Calculated properties

F3 Lu1 in P-3m1, #164, biaxially strained by +2.4% in the (0001) plane
functional: DFT (PBE)
remark: without LO-TO splitting
maximum zone-center phonon frequency (no LO-TO splitting): 424 cm⁻¹
measured: unstrained F3 Lu1 (Pnma): highest zone-centre phonon = 528 cm⁻¹ (295 K, polarized Raman)

C1 Ge3 in P63mc, #186
functional: PET-OMat-S (machine-learned potential)
remark: without LO-TO splitting
maximum zone-center phonon frequency (no LO-TO splitting): 574 cm⁻¹

CuBiTe2 in P3m1
functional: PET-OMat-S (machine-learned potential)
remark: without LO-TO splitting
maximum zone-center phonon frequency (no LO-TO splitting): 169 cm⁻¹

Ga2NP in P-4m2
functional: RPBE
remark: without LO-TO splitting
maximum zone-center phonon frequency (no LO-TO splitting): 465 cm⁻¹